Calculated properties

* AlNi2NaO6 (C2/m): PBEsol, quasi-harmonic to first order mean linear thermal expansion at 300 K by PBEsol 16.4 10⁻⁶/K, mean linear thermal expansion from 300 to 1000 K by PBEsol 18.3 10⁻⁶/K, mean Grüneisen parameter at 300 K by PBEsol 0.95, thermal pressure coefficient at 300 K by PBEsol 2.39 MPa/K
* BaMg(BO3)F (P-6c2): DFT-HSE06 theoretical band gap 5.96 eV
* Mg2FeTaO6 (R3): r²SCAN+U volume 10.6 Å³ per atom
* Sn3Ce (Pm-3m): DFT-r2SCAN (remark: the magnetic order is undecided) net moment 0.26 μB per atom
* Pt3K2Se4 (Fmmm): DFT-HSE06 theoretical band gap 1.64 eV
* AlRuSc2 (Fm-3m): DFT-PBE energy of formation -0.51 eV per atom
* OsCu2Na3O6 (P-1): DFT-r2SCAN net moment 0.00 μB per atom
* CoVB (Cmcm): DFT-r2SCAN net moment 0.58 μB per atom
* AuNa3Te (P4/nmm): DFT-r2SCAN density 4.68 g/cm³, energy above competing phases 63 meV/atom, cohesive energy 2.54 eV/atom, states at Fermi level 0.00 per eV per atom
* Yb3O4Br (Cmcm): r²SCAN+rVV10 energy of formation -3.28 eV per atom
* LaBiOS2 (P21/m): DD-r²SCANH with spin-orbit coupling theoretical band gap 0.88 eV [measured: LaBiOS2 (tetragonal layered, CeOBiS2 type, P4/nmm): band gap = 1.0 eV (powder, diffuse reflectance)]
* LiBH4 (Cmc21): DD-RSH-CAM theoretical excess of the least direct gap over the band gap by DD-RSH-CAM 0.29 eV
* NiCs2O3 (Cmcm): DFT-r2SCAN share of O p in the valence edge 58 %
* Fe2MgAs2 (P-4m2): DFT-r2SCAN density 4.77 g/cm³, energy above competing phases 97 meV/atom, cohesive energy 3.58 eV/atom
* MnCuF4 (P21/c): PBE+U density 4.05 g/cm³
* Au2Hg3S4 (Pban): r²SCAN+rVV10 net moment 0.00 μB per atom